Calculated properties

Mo2Au (#69) was studied in PBEsol+DMFT, where its largest lasting moment of a d shell in the paramagnet equals 0.107 μB, its largest instantaneous moment of a d shell equals 1.762 μB and its mass enhancement of the quasiparticles equals 1.108.
Within HSE, MnInCd (#47) (in the MnInAl lattice) is found to have a calculated band gap of 0.0 eV.
barium yttrium oxide (BaY2O4) (#227) (+0.75% equibiaxial strain in (110)) was studied in GGA-PBEsol (remark: without LO-TO splitting), where its highest zone-center phonon frequency equals 551 cm-1.
Rh3Co (#221) was studied in HSE, where its density of states within about 0.2 eV of the Fermi level equals 0.712 states/eV per atom, its spin polarisation near the Fermi level equals -33.92 % and its largest spin moment on one atom equals 2.445 μB.
Within HISS, BaAlGaTe4 (#111) (remark: doubtful) is found to have a hole mass (harmonic mean over directions) of 0.334 m_e.
Within r²SCAN, Rb2SrIn (#123) (remark: doubtful) is found to have a density of states within about 0.2 eV of the Fermi level of 1.213 states/eV per atom and a mean Fermi velocity of 2.643 10⁵ m/s.
Within r²SCAN, PtCuAl2 (I4/mmm) is found to have a formation energy of -0.7 eV/atom.
MgZn3O4 (R-3m) was studied in GGA-PBEsol, where its formation energy equals -1.7 eV/atom.
Within r²SCAN, BaSr2ZnSi2O8 (P-3m1) (-0.75% biaxial strain in the (11-20) plane) is found to have a lowest optical phonon at the zone centre (negative if imaginary) of 44.95 cm⁻¹, a mean electronic relative permittivity of 3.278 and a long-wavelength refractive index (mean over directions) of 1.810.
Within PET-MAD-S 1.6 (machine-learned potential), InAl3AsSb3 (Amm2) is found to have a shear modulus (Hill average) of 25.89 GPa, a Young's modulus (Hill average) of 66.59 GPa, a Poisson's ratio (Hill average) of 0.286, a Vickers hardness (empirical estimate) of 3.910 GPa, a longitudinal speed of sound in a polycrystal of 4.367 km/s and a transverse speed of sound in a polycrystal of 2.391 km/s.
Within PET-MAD-S 1.6 (machine-learned potential), LiCdIrH6 (F-43m) (remark: without LO-TO splitting) is found to have a highest zone-center phonon frequency of 2114 cm-1.
Within HSE, NaCu2AsTe4 (#121) (remark: doubtful) is found to have a mean electron effective mass of 0.56 m_e.
Be3HgTe4 (#215) (+1.5% equibiaxial strain in (110)) was studied in PET-OMAD-S (machine-learned potential), where its energy relative to the unstrained cell equals 3.646 meV/atom and its mean in-plane stress, positive in tension equals 1.514 GPa.
Within GGA-PBEsol, Ti3Cu2 (I4/mmm) (at 2 GPa) (remark: without LO-TO splitting) is found to have a highest zone-center phonon frequency of 306 cm-1.
Within GGA-PBEsol, Mo4W5 (P-3m1) (+4.5% shear strain between [1-100] and [0001]) is found to have a density of states within about 0.2 eV of the Fermi level of 0.526 states/eV per atom and a shear stress of 7.140 GPa.
Within MS-B86bl, CaNi2As2 (#139) (remark: doubtful: it includes the strain energy of another functional's geometry) is found to have a formation energy of -0.7 eV/atom.
stannite Cu2HgSnSe4 (I-42m) (+1% uniaxial strain along [110]) was studied in GGA-PBEsol (remark: without LO-TO splitting), where its highest zone-center phonon frequency equals 223 cm-1.
RbSc2Cl7 (#65) ((001) in-plane biaxial strain of +3%, no out-of-plane cell relaxation) was studied in evGW@r2SCAN, where its calculated band gap equals 6.7 eV.
Within GFN1-xTB (tight binding), SnSi5 (#44) (-1.5% [001] uniaxial strain) is found to have a volume of 23 Å³/atom.
Within rev-vdW-DF2, CuIn3Sb2Te2 (#115) is found to have a volume of 34 Å³/atom.
Within LDA, MgLa3Y2 (#123) is found to have a density of states within about 0.2 eV of the Fermi level of 1.419 states/eV per atom.
Within HISS, Be2PN3 (Cmc21) (+1.5% uniaxial strain along [001]) is found to have a calculated band gap of 7.1 eV.
NaLa2TaO6 (#14) (-1.6% equibiaxial strain in (010)) was studied in SG4, where its energy relative to the unstrained cell equals 3.973 meV/atom and its mean in-plane stress, positive in tension equals -2.740 GPa.
CaRhAg (#74) was studied in MACE-MPA-0 (machine-learned potential), where its volume equals 20 Å³/atom.
Within vdW-DF, trisodium vanadate (Na3VO4) (#215) is found to have a Poisson's ratio (Hill average) of 0.320, a longitudinal speed of sound in a polycrystal of 5.402 km/s, a transverse speed of sound in a polycrystal of 2.782 km/s and an elastic Debye temperature of 370.5 K.
nickel monosilicide (NiSi) (#129) was studied in GW (G₀W₀@PBE), where its density of states within about 0.2 eV of the Fermi level equals 0.263 states/eV per atom and its mean Fermi velocity equals 5.163 10⁵ m/s.
TiV5Sn2 (P-4m2) was studied in r²SCAN, where its density of states within about 0.2 eV of the Fermi level equals 1.425 states/eV per atom.
Within HSEsol, MgTi2C (#166) is found to have a calculated band gap of 0.0 eV.
Within evGW0@r2SCAN, Li2TlAsI6 (#148) (under uniaxial strain of +2% in the [0001] direction, other dimensions fixed) is found to have a calculated smallest direct gap of 3.400 eV.
Within HSE, TiWV2Ge2 (P4mm) is found to have a volume of 14 Å³/atom.
FeGa3 (P42/mnm) was studied in GGA-PBEsol, where its volume equals 15 Å³/atom. In experiments on it, the volume is 16.07 Å³/atom (diffraction).
Within WC, TaNbV2O10 (Amm2) is found to have a calculated band gap of 1.4 eV.